r²SCAN run on tetragonal calcium titanium oxide [I4/mcm] finished: volume = 11.2 Å³ per atom [lab value: volume 11.76 Å³/atom (298 K, diffraction)]